First-principles data

Compound & Symmetry & Case & Functional & Result & experiment \\
\hline
lanthanum arsenate & I41/a & - & PBEsol & formation energy -2.4 eV/atom & LaAsO4 (P21/c): formation enthalpy = -1556.9 kJ/mol (298 K) \\
Ge7Se6Te & C2/m & - & WC & formation energy -0.3 eV/atom & - \\
Ga5PAs4 & R-3m & at the lattice parameters of In5PAs4 & r2SCAN & density of states within about 0.2 eV of the Fermi level 0.498 states/eV per atom & - \\
C5H6N2O5 & P-1 & - & r2SCAN+rVV10 & volume 9 Å³/atom & volume = 9.51 Å³/atom (298 K, diffraction) \\
Hg2CaGe & Fm-3m & - & vdW-DF-C09 & lowest optical phonon at the zone centre (negative if imaginary) 70.50 cm⁻¹ & - \\
NbFeIrNi & Pmmm & -3% (001) biaxial strain & SCAN+rVV10 & magnetic moment 0.4 μB/atom & - \\
RuPd2NiSi4 & Pm & +1% uniaxial strain along [010] & r2SCAN+rVV10 & density of states within about 0.2 eV of the Fermi level 0.229 states/eV per atom & - \\
CaAg2AlSe4 & I222 & - & PET-OMat-S (machine-learned potential) & shear modulus (Hill average) 14.09 GPa; Young's modulus (Hill average) 38.25 GPa; Poisson's ratio (Hill average) 0.358; longitudinal speed of sound in a polycrystal 3.526 km/s; transverse speed of sound in a polycrystal 1.660 km/s; elastic Debye temperature 192.0 K & - \\